DFT results

BEEF-vdW run on Bi3O4Cl in P4/mmm finished: volume = 18.4 Å³ per atom [observed: Bi3O4Cl (C2/c): volume = 18.66 Å³/atom (293 K, diffraction)]
PET-OMAD-S (machine-learned potential) run on MnP-type IrSi in Pnma finished: volume = 14.0 Å³ per atom [observed: volume = 13.99 Å³/atom (diffraction)]
HSE06 run on KSmSe2 in R-3m, at 0.5 GPa finished: volume = 30.7 Å³ per atom
PBEsol run on TaVGa in Imma, +0.5% biaxial strain in the (100) plane finished: volume = 14.9 Å³ per atom